Computed values

* rutile magnesium difluoride (space group P4$_2$/mnm): vdW-DF-cx shear modulus (isotropic average) 50.3 GPa, polycrystalline elastic modulus E 128 GPa, effective isotropic Poisson ratio 0.270, c$_{11}$ 127 GPa, c$_{12}$ 82.7 GPa, c$_{13}$ 56.9 GPa [experimental value: shear modulus = 54.7 GPa, Young's modulus = 114 GPa (polycrystal, hot-pressed), Poisson's ratio = 0.27, C11 = 140.8 GPa (single crystal, 300 K), C12 = 87 GPa (tetragonal, single crystal, 298 K), C13 = 62 GPa (single crystal)]
* iron dibromide (space group P$\bar{3}$m1): optB88-vdW calculated electronic band gap 0.00 eV
* BiSbTeSe$_2$ (space group R3m): revPBE (remark: it relaxed far from the starting structure) average volume per atom 40.3 A^3/atom
* cubic cobaltosic oxide: vdW-DF3-opt2 calculated minimum vertical gap between the valence and conduction bands 0.28 eV
* CsTa₃O₆(SeO₃)₂ (space group P3̄m1, No. 164): r²SCAN+D3 formation energy from the elements -2.33 eV per atom
* Cs2CdGe3Se8 (space group P212121): r²SCAN+rVV10 average volume per atom 31.0 A^3/atom [experimental value: volume = 31.10 Å³/atom (293 K, diffraction)]
* orthorhombic perchlorate of potash: PBE average volume per atom 16.5 A^3/atom [experimental value: volume = 14.80 Å³/atom (120 K, diffraction)]
* α-Sn$_2$Pd: r2SCAN average volume per atom 21.8 A^3/atom [experimental value: volume = 21.37 Å³/atom (diffraction)]
* MnNb2O6 (space group Pbcn): HSEsol spin moment per Mn atom 4.19 Bohr magnetons
* berthierite (FeSb$_2$S$_4$) (space group Pnma): PBE unit cell dimension a 11.292 angstrom, b lattice parameter 3.638 angstrom, cell parameter along the c axis 13.839 angstrom [experimental value: a = 11.385, b = 3.765, c = 14.147 Å (orthorhombic berthierite, Pnma setting, powder XRD, on the paper's own axes)]
* rock-salt ThC (space group Fm-3m): B3LYP formation energy from the elements -0.46 eV per atom [experimental value: formation enthalpy = -125.6 kJ/mol, or -0.6509 eV/atom (298 K)]
* Ga4SnSe7 (space group Pc), on the r2SCAN+rVV10 structure: TASK calculated electronic band gap 2.85 eV [experimental value: band gap = 2.55 eV (monoclinic, single crystal)]
* CaC2-type gadolinium dicarbide: r2SCAN formation energy from the elements -0.27 eV per atom [experimental value: formation enthalpy = -0.3496 eV/atom (298 K, solid-state galvanic cell)]
* LiOH (space group P4/nmm): vdW-DF-cx average volume per atom 9.2 A^3/atom [experimental value: volume = 9.08 Å³/atom (diffraction)]
* CdBiO$_2$Cl (space group P2$_1$/m): r²SCAN+D3 average volume per atom 18.6 A^3/atom [experimental value: volume = 18.65 Å³/atom (293 K, diffraction)]
* Dy2O3 (space group Ia-3), on the r2SCAN structure: LC-ωPBE (remark: 4f levels left out) calculated electronic band gap 10.76 eV [experimental value: band gap = 5.0 eV]
* Ti$_{10}$SrBa$_9$O$_{30}$ (space group P4): revPBE unit cell dimension a 8.900 angstrom, cell parameter along the c axis 8.702 angstrom
* Gd2O3 (space group Ia-3): PBE average volume per atom 16.0 A^3/atom [experimental value: volume = 15.70 Å³/atom (diffraction)]
* 2H-tungsten(IV) selenide (space group P6$_3$/mmc): LDA unit cell dimension a 3.250 angstrom, cell parameter along the c axis 12.818 angstrom [experimental value: a = 3.282, c = 12.96 Å (2H hexagonal, quoted from earlier work)]
* samarium monoaluminate (space group Pnma): PBE0 unit cell dimension a 5.298 angstrom, b lattice parameter 7.461 angstrom, cell parameter along the c axis 5.272 angstrom [experimental value: a = 5.29, b = 7.474, c = 5.291 Å (diffraction, on the paper's own axes)]
* skutterudite cobalt triarsenide: AM05 (remark: without LO-TO splitting) ω$_{max}$(Γ) 326 cm^-1
* kesterite CZGeSe: PBE unit cell dimension a 5.663 angstrom, cell parameter along the c axis 11.267 angstrom [experimental value: a = 5.61 Å (X-ray diffraction)]
* zinc-blende ZnSe: r2SCAN formation energy from the elements -0.85 eV per atom [experimental value: formation enthalpy = -163 kJ/mol (298 K)]
* C15 Al$_2$Sc (space group Fd$\bar{3}$m): r²SCANh formation energy from the elements -0.54 eV per atom [experimental value: formation enthalpy = -141.6 kJ/mol (reaction calorimetry)]
* strontium metagermanate (space group Pm$\bar{3}$m), after r2SCAN+rVV10 structural relaxation: r2SCAN electronic part of the relative permittivity (ε$_{el}$) 4.24
* B1 rubidium hydride: HSE06 unit cell dimension a 6.009 angstrom [experimental value: a = 6.049 Å (B1)]
* o-lithium tetrahydridoborate: SCAN unit cell dimension a 7.145 angstrom, b lattice parameter 4.347 angstrom, cell parameter along the c axis 6.542 angstrom
* lanthanum orthovanadate (space group P2$_1$/c), based on the r2SCAN crystal structure: B3LYP calculated minimum vertical gap between the valence and conduction bands 5.53 eV
* rhombohedral elemental antimony (space group R$\bar{3}$m): PBE+D3 c$_{33}$ 55.2 GPa, c$_{44}$ 46.3 GPa, c$_{66}$ 41.1 GPa [experimental value: C33 = 42.7 GPa (single crystal, 293 K, ultrasonic), C44 = 39.3 GPa (single crystal, 295 K), C66 = 34.2 GPa (single crystal, ultrasonic pulse echo)]
* Ba3NiTa2O9 (space group P-3m1): revPBE unit cell dimension a 5.840 angstrom, cell parameter along the c axis 7.185 angstrom [experimental value: a = 5.755, c = 7.075 Å (diffraction)]
* cubic yttrium sesquioxide (space group Ia$\bar{3}$): LDA c$_{33}$ 233 GPa, c$_{44}$ 76.5 GPa, c$_{66}$ 76.5 GPa [experimental value: C44 = 67 GPa (cubic, single crystal, 298 K)]
* rock-salt rubidium chloride: LAK bulk modulus B$_0$ 21 GPa [experimental value: bulk modulus = 15.9 GPa (single crystal, 298 K, from single-crystal elastic constants)]